{"formula": "rhombohedral Sb(11-20) surface", "sg": "R-3m, #166", "case": "8.8 Å thick layer", "xc": "DFT (PBE)", "E_surf [J/m^2]": 0.33}
{"formula": "Ru5CuAl6", "sg": "Cmmm, #65", "case": "v(Ru)⁰ defect (site 2 of 3), 24-atom simulation cell, with respect to the elemental phases", "xc": "DFT (PBEsol)", "defect formation energy [eV]": 1.35}
{"formula": "C14 ZrAl2", "xc": "EAM (force field)", "cell volume per atom [A^3/atom]": 18.6}
{"formula": "Te-I(0001) surface", "case": "9.9 Å thick layer", "xc": "DFT (PBE)", "work function Φ [eV]": 4.42, "observed": "Te (A8, P3121): work function 4.73 eV (thermionic)"}
{"formula": "LuGaO3", "sg": "C2/m, #12", "case": "v(Lu)⁰ defect, 30-atom simulation cell, with respect to the elemental phases", "xc": "SevenNet-l3i5 (machine-learned potential)", "defect formation energy [eV]": 13.72}
{"formula": "L12 La3In(111) surface", "case": "5.9 Å thick layer", "xc": "DFT (PBEsol)", "density of states N(E) averaged over approximately E_F ± 0.2 eV [states/eV per atom]": 1.329}
{"formula": "simple cubic Ge(111) surface", "case": "7.7 Å thick layer", "xc": "DFT (PBEsol)", "density of states N(E) averaged over approximately E_F ± 0.2 eV [states/eV per atom]": 0.495}
{"formula": "Os2P2NCl", "sg": "Pc, #7", "xc": "DFT-LDA", "shortest interatomic distance [Å]": 1.831}
{"formula": "PtS2", "sg": "P-3m1", "xc": "DFT-LDA", "cell volume per atom [A^3/atom]": 16.7, "observed": "volume 18.26 Å³/atom (diffraction)"}
{"formula": "bcc Fe(111) surface", "sg": "Im-3m, #229", "case": "8.2 Å thick layer", "xc": "DFT-LDA", "remark": "doubtful: it includes the strain energy of another functional's geometry", "E_surf [J/m^2]": 3.65, "observed": "Fe (Im-3m): mean surface energy 2 J/m²"}
{"formula": "SnSb2Se2Te2", "sg": "R3m, #160", "case": "free-standing 2D crystal, 2 layers thick", "xc": "hybrid DFT (HSE06)", "remark": "doubtful: the step to a band edge, which was taken from another method's bands, may not hold here", "computed E_g [eV]": 0.22}
{"formula": "ZnSe", "sg": "Imm2, #44", "case": "-0.75% biaxial strain in the (110) plane", "xc": "DFT (PBEsol)", "lattice parameter a [Å]": 3.957, "b lattice parameter [Å]": 4.011, "cell length c [Å]": 5.596}